{"compound": "PdPtCd4Zn2", "space_group": "Pmm2", "system": "superlattice with a 1 + 1 repeat", "method": "PBE", "mean Pd–neighbor distance (12 nearest neighbors) [Å]": 2.918}
{"compound": "L10 CoPt", "space_group": "P4/mmm", "system": "1 + 1 superlattice", "method": "EAM (force field)", "V/N [Å^3/atom]": 12.9, "experimental value": "CoPt (P4/mmm): volume 13.34 Å³/atom (diffraction)"}
{"compound": "Mo2W2S4Se3Te", "space_group": "Pm", "system": "1 + 1 superlattice", "method": "r2SCAN+D3(BJ)", "m_h* (harmonic average over directions) [m₀]": 0.846}
{"compound": "Ba2CuO2Br", "space_group": "R-3m", "method": "MS2", "calculated electronic band gap [eV]": 2.54}